First-principles data

Q: What does PET-MAD-S 1.6 (machine-learned potential) give for SnGe [Imm2] (+2.4% biaxial strain in the (100) plane)?
A: The energy relative to the unstrained structure is 9.245 meV atom⁻¹ and the average in-plane stress (tensile positive) is 2.123 GPa.

Task: estimate the r2SCAN result for NaCrMo2O8 [C2/c].
Answer: net magnetic moment μ 0.00 Bohr magnetons per atom

Task: estimate the PBE+D3(BJ) result for LaIBr [P-6m2].
Answer: mean atomic volume 35.9 Å³ per atom

Task: estimate the PBEsol result for WMoCo6 [P-6m2].
Answer: a 5.040 angstrom, unit-cell parameter c 4.035 angstrom, mass density 11.85 g/cm3, avg. NN distance rNN 2.462 angstrom, smallest first-neighbour distance of tungsten 2.515 angstrom and maximum distance from W to its first-shell neighbors 2.520 angstrom

Task: estimate the PBE+D3(BJ) result for Al5PAs3Sb [Cm].
Answer: hole effective mass (harmonic mean over directions) 0.353 m₀

Q: What does HSE06@PBE give for a 2D sheet of W2MoTe2SSe3 (in-plane strain: -0.75%, biaxial) (remark: doubtful)?
A: The electron affinity (EA) is 3.12 eV.

Task: estimate the PET-OMat-S (machine-learned potential) result for thortveitite-type indium digermanate [C2/m] (ε_[001] = +1%, uniaxial).
Answer: mean atomic volume 13.5 Å³ per atom
Measurements on unstrained In2Ge2O7 (C2/m) find a volume of 12.73 Å³/atom (300 K, diffraction).

Q: What does PBE give for cubic perovskite caesium calcium chloride (-1.5% (110) biaxial strain) (remark: without LO-TO splitting)?
A: The maximum zone-center phonon frequency (no LO-TO splitting) is 264 cm-1.

Task: estimate the PBEsol result for rock-salt CdS [Fm-3m].
Answer: a 5.406 angstrom, mass density 6.076 g/cm3 and avg. NN distance rNN 2.703 angstrom
Experiment gives CdS (Fm-3m) a = 5.464 Å (powder). Experiment gives CdS (greenockite, P63mc) a density of 4.9 g/cm³ (298 K).

Q: What does vdW-DF-cx give for SnMgS2 [P4mm]?
A: The hole effective mass (harmonic mean over directions) is 0.269 m₀.

Q: What does PBEsol give for TiW6 [Fmmm]?
A: The calculated VBM–CBM gap is 0.00 eV.

Task: estimate the PBE result for fluorite-type cobalt disilicide (ε_[111] = +0.5%, uniaxial).
Answer: lowest zone-centre optic mode frequency (negative when imaginary) 321.2 cm-1

Task: estimate the PBE+U result for Li3Fe3MnO8 [R-3m].
Answer: mean atomic volume 9.9 Å³ per atom

Task: estimate the PBE+D3(BJ) result for In3GaTe2Se2 [P3m1] (+0.5% biaxial strain in the (0001) plane).
Answer: a 4.134 angstrom, unit-cell parameter c 16.90 angstrom, mass density 5.492 g/cm3, avg. NN distance rNN 2.703 angstrom, smallest first-neighbour distance of gallium 2.627 angstrom and maximum distance from Ga to its first-shell neighbors 2.697 angstrom

Task: estimate the PBE result for Mg4Se3S [Pm-3m] ([001], [110] shear strain component = +2.4%).
Answer: static εr 23.2

Q: What does LDA give for tellurium (Te) [Pm-3m]?
A: The mean atomic volume is 31.0 Å³ per atom.
Experimentally, Te (P3121) has a volume of 34.00 Å³/atom (diffraction).